| Compound | Symmetry | Case | experimental value | Theory | Remark | Calculated bandgap energy [eV] |
|---|---|---|---|---|---|---|
| CdLaSi | I41md, tetragonal | - | - | WC | - | 0.00 |
| CaSi2 | I41/amd | - | band gap = 0 eV (a metal, no gap) | mTASK | - | 0.00 |
| C2CdHgN4 | P-3m1, trigonal | 3 + 3 superlattice | - | DD-PBE0+SOC | - | 2.43 |
| A15 AlMo3 | Pm-3n, cubic | - | band gap = 0 eV (a metal, no gap) | DFT-r2SCAN | - | 0.00 |
| CaMg2S3 | P-3m1, trigonal | - | - | DFT-HSE06 | - | 3.86 |
| CuIrTi2Zr2 | P4/mmm, tetragonal | 1 + 1 superlattice | - | HISS | - | 0.00 |
| PdPt4V | C2/m, monoclinic | - | - | DFT-PBEsol | - | 0.00 |
| Al2CuRu2 | P2/c, monoclinic | 2 + 2 superlattice | - | DFT-r2SCAN | - | 0.00 |
| Ga2NiRuSc2 | Pmma, orthorhombic | 2 + 2 superlattice | - | DFT-r2SCAN | - | 0.00 |
| GeSnTe2 | - | 2D sheet, two layers, parallel, Sn over a deeper Te | - | DFT-HSE06 | - | 0.00 |
| As2MoNb | C2, monoclinic | 3 + 3 superlattice | - | DFT-r2SCAN | - | 0.00 |
| LaRhSr | Cmcm, orthorhombic | - | - | DFT-HSE06 | - | 0.00 |
| C2NbW | Pmc21, orthorhombic | 2 + 2 superlattice | - | PBEsol+DMFT | - | 0.00 |
| L12 PbPt3 | - | - | - | DFT-HSE06 | - | 0.00 |
| CdCsS3Sc | Cmcm, orthorhombic | - | - | HSE12s | - | 3.34 |
| CHf2Mg | R-3m, rhombohedral | - | - | DFT-HSE06 | - | 0.00 |
| L12 Ni3Mn | Pm-3m | - | band gap = 0 eV (ordered fcc, metallic, no gap) | HISS | - | 0.00 |
| montroydite (mercury oxide) | Pnma, orthorhombic | - | band gap = 2.2 eV | r²SCAN+D3(BJ) | - | 1.37 |
| C2N2NbVZr2 | Pmm2, orthorhombic | 1 + 1 superlattice | - | DFT-HSE06 | - | 0.00 |
| HfSSe | - | 2D sheet, two layers, parallel, Se over S | - | rev-vdW-DF2 | - | 0.70 |
| In | I4/mmm | - | band gap = 0 eV (a metal, no gap) | DFT-HSE06 | - | 0.00 |
| InScSeTe | Pm, monoclinic | 1 + 1 superlattice | - | DFT-r2SCAN | - | 0.39 |
| AsLiSSe | Pm, monoclinic | - | - | DFT-HSE06 | - | 0.48 |
| Ni2AsSe2 | - | sheet, two layers, parallel, Se over As | - | DFT-r2SCAN | - | 0.00 |
| Ag2AlO4Sc | P2/c, monoclinic | 2 + 2 superlattice | - | DFT-HSE06 | - | 3.03 |
| TiSe2 | R-3m | - | TiSe2 (1T, normal state (1x1x1), P-3m1): band gap = 0.08 eV (300 K, ARPES) | DFT-HSE06 | - | 0.00 |
| AgAuIn6La2 | P4mm, tetragonal | 2 + 2 superlattice | - | r²SCAN+rVV10 | - | 0.00 |
| silver(I) dicyanamide | Cmcm, orthorhombic | - | - | HSE06+D3 | doubtful: two programs disagree under rev-vdW-DF2 | 4.34 |
| GaTi2Zn3 | R-3m, rhombohedral | - | - | OFR2 | - | 0.00 |
| Pt2Si4TiZr | C2/m, monoclinic | 2 + 2 superlattice | - | HSEsol | - | 0.00 |
| Li2AgAuP4 | P1 | 1 + 1 superlattice | - | DFT-PBEsol | doubtful: the gap is so narrow that the bands may be crossed or inverted | 0.11 |
| AlGaRb2S4 | C2, monoclinic | 1 + 1 superlattice | - | DFT (LDA) | - | 2.68 |